Simulation summary

LDA (VWN) predicts that Sn₆CuAu₅ [R3̄, No. 148] has a D(E) averaged from about 0.4 eV below to about 0.4 eV above E_F of 0.365 states/eV per atom. DFT (LDA) predicts that Nb substituting for Zr in C15 ZrCo2 [Fd-3m] (12.5% Nb) has a D(E) averaged from about 0.4 eV below to about 0.4 eV above E_F of 1.293 states/eV per atom. DFT (PBEsol) predicts that a neutral Ta antisite on the Si site (Ta_Si) (site 3 of 4) in TaTiSi₄ [Amm2, No. 38] (calculated in a cell of 30 atoms) has a D(E) averaged from about 0.4 eV below to about 0.4 eV above E_F of 0.403 states/eV per atom. DFT (PBEsol) gives Co₃La₂ [Cmce, No. 64] a D(E) averaged from about 0.4 eV below to about 0.4 eV above E_F of 1.103 states/eV per atom, a spin polarisation of the electronic states near the Fermi level of -32.08 % and a highest spin moment of any atom of 0.781 μ_B. Experimentally, it has an ordered moment of 0.35 μB (powder, for Co, neutron diffraction). r2SCAN+D3(BJ) predicts that a P atom occupying an O lattice site (P_O) (next to 2 Ti) in NbTiBa₂O₆ [Cmmm, No. 65] (1 of 18 replaced) has a D(E) averaged from about 0.4 eV below to about 0.4 eV above E_F of 0.186 states/eV per atom. DFT (LDA) predicts that the neutral Ti vacancy (V_Ti) in Ti₂CN [R3̄m, No. 166] (calculated in a cell of 28 atoms) has a D(E) averaged from about 0.4 eV below to about 0.4 eV above E_F of 0.216 states/eV per atom. DFT (PBEsol) gives a Hf atom occupying a Ti lattice site (Hf_Ti) in gamma-CuTi-type AgTi (doped with 25% hafnium) a D(E) averaged from about 0.4 eV below to about 0.4 eV above E_F of 0.551 states/eV per atom. DFT (PBEsol) predicts that Li on a lattice site (Li_Ag) in fcc elemental silver (doped with 6.25% lithium) has a D(E) averaged from about 0.4 eV below to about 0.4 eV above E_F of 0.250 states/eV per atom. DFT (LDA) gives NiFeB₂ [Pmn2₁, No. 31] a D(E) averaged from about 0.4 eV below to about 0.4 eV above E_F of 0.480 states/eV per atom. DFT (r2SCAN) gives Ti₃TaSi₄ [Pmmm, No. 47] a D(E) averaged from about 0.4 eV below to about 0.4 eV above E_F of 0.534 states/eV per atom. DFT (PBE) predicts that Si₅C [P3m1, No. 156] has a D(E) averaged from about 0.4 eV below to about 0.4 eV above E_F of 0.104 states/eV per atom. DFT (r2SCAN) gives a neutral Sb vacancy (5-fold site) in SrCu2Sb2 [P4/nmm] (30-atom cell) a D(E) averaged from about 0.4 eV below to about 0.4 eV above E_F of 0.268 states/eV per atom.